DFT results

compound & symmetry & system & theory & remark & result & experimental value \\
\hline
carbonyl sulfide (COS) & R3m & - & DFT-LDA & - & m_h* (harmonic average over directions) 3.016 m_e & - \\
SbOBr & P4/nmm & - & vdW-DF2 & - & m_h* (harmonic average over directions) 1.123 m_e & - \\
alpha-magnesium sesquicarbide & - & +2% biaxial strain parallel to (001) & rSCAN & doubtful & m_h* (harmonic average over directions) 1.216 m_e & - \\
CsAlS₂ & C2/c & uniaxially strained by -0.75% along [010] & DFT-LDA & - & m_h* (harmonic average over directions) 1.886 m_e & - \\
SrSnZr₂O₆ & R3 & external pressure of 8 GPa & HSE06 hybrid DFT & doubtful & m_h* (harmonic average over directions) 2.768 m_e & - \\
C₄H₇I₂NS₂ & Cc & external pressure of 5 GPa & r²SCAN+D3(BJ) & doubtful & m_h* (harmonic average over directions) 2.308 m_e & - \\
C₆H₁₈AlCl₃N₂ & Pnma & under uniaxial strain of +2% in the [100] direction, other dimensions fixed & r²SCAN+D3(BJ) & doubtful & m_h* (harmonic average over directions) 3.159 m_e & - \\
InAl₂As₂Sb & Cm & - & r²SCAN+SOC & - & m_h* (harmonic average over directions) 0.172 m_e & - \\
α-manganese sulfate & - & [010]–[100] shear strain: +1.5% & GGA-PBEsol & - & m_h* (harmonic average over directions) 1.236 m_e; largest atomic spin magnetic moment 4.520 μB; strain energy 0.252 meV per atom; shear stress τ 0.450 GPa & unstrained MnSO4 (Cmcm): ordered moment = 4.8 μB (for Mn, 4.2 K, neutron powder diffraction) \\
V₂MoO₈ & Cmm2 & uniaxially strained by -0.75% along [100] & GLLB-SC & - & m_h* (harmonic average over directions) 2.445 m_e & - \\
aluminum tetraoxycarbide (Al₄CO₄) & Cmc2₁ & - & DFT-LDA & doubtful & m_h* (harmonic average over directions) 5.151 m_e & - \\
Cs₂SnCl₂At₂ & I4/mmm & - & GGA-PBEsol & - & m_h* (harmonic average over directions) 0.260 m_e; Hill-averaged shear modulus G_H 4.43 GPa; aggregate Young's modulus Y (VRH) 12.08 GPa; C11 37.64 GPa; C12 9.91 GPa & - \\
In2AlN3 & P3m1 & +0.5% uniaxial strain along [0001] & DFT-LDA & - & m_h* (harmonic average over directions) 0.255 m_e & - \\
YBrClI & P-1 & -0.5% uniaxial strain along [010] & r²SCAN+D3(BJ) & doubtful & m_h* (harmonic average over directions) 3.809 m_e & - \\
LiSiNO & Pmmn & - & TASK & doubtful & m_h* (harmonic average over directions) 0.665 m_e & - \\
Na2InBiI6 & R3 & -1% biaxial strain in the (0001) plane & r2SCAN meta-GGA & - & m_h* (harmonic average over directions) 0.427 m_e & - \\